DFT results

| formula | space group | case | functional | remark | result | measured |
|---|---|---|---|---|---|---|
| 9R perovskite barium metasilicate | - | (0001) in-plane biaxial strain of -1.5% | HSE | - | V/N 11 Å^3/atom | - |
| Cu4Nb | I4/m, tetragonal | - | GGA-PBEsol | - | V/N 13 Å^3/atom | - |
| Fe2MgBa3O9 | P-3m1, trigonal | - | AM05 | - | maximum spin magnetic moment on a single atom 2.187 μ_B | - |
| willemite-II Si3N4 | I-43d | +1.5% biaxial strain in the (001) plane, other dimensions held | GGA-PBEsol | without LO-TO splitting | highest optical phonon frequency at Γ 887 cm^-1 | unstrained Si3N4 (P63/m): highest zone-centre phonon 1047 cm⁻¹ (Raman) |
| C9Fe3O9Te2 | P-1, triclinic | under 1.5 GPa pressure | r2SCAN+rVV10 | - | maximum distance from Fe to its first-shell neighbors 1.781 Å; (V − V0)/V0 -9.071 % | - |
| SnLa2SrO6 | R-3, rhombohedral | - | r²SCAN | - | average electron effective mass 0.52 m_0 | - |
| LuNi2Al5 | Immm | - | MACE-MPA-0 (machine-learned potential) | without LO-TO splitting | highest optical phonon frequency at Γ 423 cm^-1 | - |
| AlAg | Cmmm, orthorhombic | - | r²SCAN | - | density 5.824 g/cm3; ⟨dNN⟩ 2.717 Å; unit-cell parameter a 5.511 Å; b lattice parameter 9.543 Å; cell length c 4.387 Å; mean Al-site bond distance (CN = 6) 2.725 Å | - |
| ordered Ga0.75Al0.25P0.5As0.5 | Fmm2, orthorhombic | (100) in-plane biaxial strain of +1.5% | r²SCAN | - | V/N 22 Å^3/atom | - |
| ordered Cr2In0.5Ga0.5 | P4/nmm, tetragonal | - | r2SCAN+rVV10 | doubtful: the cells may be in different spin or electronic states, so their differences needn't come from the stated change | density of states within about 0.4 eV of the Fermi energy 0.501 states/eV per atom | - |
| AuNi2Mn2 | P4/mbm, tetragonal | - | OFR2 | - | density of states within about 0.2 eV of the Fermi energy 0.719 states/eV per atom; near-EF spin polarization 3.50 %; maximum spin magnetic moment on a single atom 3.408 μ_B | - |
| KHF2 (potassium hydrogen fluoride) | P6_3/mmc, hexagonal | lattice fixed to that of TlHF2 | TASK | - | average electron effective mass 0.73 m_0 | - |